Simulation summary

At the hybrid DFT (HSE06) level, Cd1 Ge1 S4 Zn1 [I-4, #82] shows a net moment of 0.0 μB per atom.
At the GW (G0W0 from r2SCAN) level, Ga1 Nb1 O6 Sr2 [I4/m, #87] (start: r²SCAN) shows a calculated band gap of 5.5 eV. Experiment gives it a band gap of 3.8 eV (powder, diffuse reflectance).
According to hybrid DFT (HSE06), Br1 Cl1 Ga1 [C2/m, #12] has a calculated least direct gap of 4.01 eV.
According to r2SCAN+rVV10, Hg1 Li2 Se4 Sn1 [I-42m, #121] has a net moment of 0.0 μB per atom.
According to DFT (r2SCAN), B1 YSb has a resistivity at 300 K of a square wire 8 nm wide in r2SCAN of 94.1 μΩ cm.
According to DFT (r2SCAN), Ag1 Cu1 Lu2 Te4 [P3m1, #156] has an electronic permittivity of 9.60.
According to DFT (r2SCAN), Mg2B2O5 [P-1] has a net moment of 0.0 μB per atom.
According to DFT (r2SCAN), Al3VO7 [R3] has a volume of 11 Å³ per atom.
At the DFT (r2SCAN) level, Ca1 K2 O4 Zr1 [C2/m, #12] shows a net moment of 0.0 μB per atom.
According to a learned potential, harmonic, on a structure that the potential relaxed and DFT didn't, Ba1 H3 Pt1 [I4/mcm, #140] has a lowest optical phonon at Γ (negative if imaginary) by a learned potential of -859 cm⁻¹, a highest phonon at Γ without the LO shift by a learned potential of 1746 cm⁻¹, a lowest phonon among the waves that double the cell (negative if imaginary) by a learned potential of -808 cm⁻¹, a most imaginary phonon (negative, or 0 if there is none) by a learned potential of -859 cm⁻¹ and a top of the phonon spectrum by a learned potential of 1759 cm⁻¹.
At the DFT (r2SCAN) level, B2 S1 Zr2 [P63/mmc, #194] shows a resistivity at 300 K of a square wire 8 nm wide in r2SCAN of 31.8 μΩ cm.
According to a learned potential, on a structure that the potential relaxed and DFT didn't, Al1 Cu1 P4 Sn2 [I-4, #82] has a volume by a learned potential, on a structure that it relaxed and DFT didn't of 21.70 Å³ per atom, a formation energy by a learned potential, on a structure that it relaxed and DFT didn't of -0.267 eV per atom and an energy above rivals by a learned potential, on a structure that it relaxed and DFT didn't of 3 meV per atom.
At the hybrid DFT (HSE06) level, rocksalt RbI [Fm-3m, #225] shows a calculated band gap of 4.9 eV. Experimentally, it has a band gap of 6.2 eV (at an uncertain temperature).
At the r2SCAN+rVV10 level, CsInSbBr7 [Cm] shows a volume of 36 Å³ per atom.
At the DFT (r2SCAN) level, PdCrO2 [R-3m] shows a net moment of 0.0 μB per atom.
According to r2SCAN+rVV10, Tl2IBr [Fm-3m] has a static permittivity of 41.
According to DFT (PBEsol), Cs2 O4 Si1 Sr1 [P21/m, #11] has a net moment of 0.0 μB per atom.
According to hybrid DFT (HSE06), In2 Te4 Zn1 [I-4, #82] has a calculated least direct gap of 1.69 eV. Experimentally, it has a smallest direct gap of 1.87 eV (reflectivity).
At the hybrid DFT (HSE06) level, K1 La1 O3 Pd1 [C2/m, #12] shows a calculated least direct gap of 2.57 eV.
At the DFT (r2SCAN) level, B4 Fe4 Zn1 [P-4m2, #115] shows a net moment of 0.9 μB per atom.
According to hybrid DFT (HSE06), BaAl2Si2O8 [C2/c] has a calculated least direct gap of 6.66 eV and a density of 3.36 g/cm³. Experimentally, BaAl2Si2O8 (C2/c) has a density of 3.39 g/cm³ (monoclinic celsian, 298 K).
According to DFT (r2SCAN), Al1 Hf1 Os2 [Fm-3m, #225] has a volume of 15 Å³ per atom.
At the DFT (r2SCAN) level, Al1 Hf2 Tc1 [Fm-3m, #225] shows a net moment of 0.0 μB per atom.
At the DFT (r2SCAN) level, C3 Pd1 Sr2 [P-3m1, #164] shows a highest vibration at Γ, without the longitudinal shift of 1405 cm⁻¹, a lowest optical vibration of 26 cm⁻¹ and a root-mean-square frequency of the vibrations of 682 cm⁻¹.